Calculated properties

crystal & symmetry & case & observed & functional & remark & incompressibility [GPa] \\
\hline
KC & #142 & - & - & DFT (LDA) & - & 27 \\
wurtzite HgTe & P63mc & started as Cmc21 & HgTe (zincblende, F-43m): bulk modulus = 43 GPa & Stillinger-Weber (force field) & - & 42 \\
NaLi5Bi2 & P3m1 & - & - & PET-OMat-S+D3(BJ) (machine-learned potential) & - & 27 \\
PrTiO2S & #123 & - & - & MACE-MPA-0 (machine-learned potential) & not the ground state & 143 \\
KLaSn2O6 & #123 & - & - & MACE-MPA-0 (machine-learned potential) & - & 148 \\
TlPbBr3 & #221 & - & - & DFT (r2SCAN) & - & 23 \\
Na6SbBi & #187 & - & - & DFT (PBEsol) & - & 19 \\
Co3Al4 & #12 & - & - & MEAM (force field) & doubtful: it relaxed to a cell whose proportions differ from the given one's by over 8% & 116 \\
diamond-cubic Ge & #227 & - & bulk modulus = 76.8 GPa & DFT (LDA) & - & 67 \\
Sc3BSn & #221 & at the lattice parameters of Sc3BPb & - & PET-OMAD-S (machine-learned potential) & - & 79 \\
wurtzite CdTe & - & - & CdTe (F-43m): bulk modulus = 42.4 GPa & LAK & - & 37 \\
GaAlPSb & P3m1 & - & - & MACE-MPA-0 (machine-learned potential) & - & 61 \\
Ba3TaSn2O9 & #123 & - & - & MACE-MPA-0 (machine-learned potential) & - & 110 \\
Pb6SeTe5 & #12 & - & - & GFN1-xTB (tight binding) & - & 95 \\
ScY2AlO6 & #146 & - & - & SevenNet-l3i5 (machine-learned potential) & - & 161 \\
Zn2SSe & #160 & - & - & PBE+D3(BJ) & - & 69 \\
PtPdGeSi & Pm & - & - & PET-OMat-S (machine-learned potential) & - & 140 \\
SiSn & P63mc & - & - & DFT (PBEsol) & - & 62 \\
cubic TiS2 & #227 & - & TiS2 (P-3m1): bulk modulus = 45.9 GPa & DFT (r2SCAN) & - & 54 \\
TaCr5N6 & #8 & - & - & PET-OMat-S (machine-learned potential) & - & 336 \\
Cu2GaScO4 & #164 & - & - & DFT (PBEsol) & - & 154 \\
SrZnNF & #129 & - & - & DFT (PBEsol) & - & 86 \\
CdZnSn2O6 & #146 & - & - & MACE-MPA-0 (machine-learned potential) & - & 129 \\
FeTaO2Te2 & #10 & - & - & PET-OMat-S (machine-learned potential) & - & 102 \\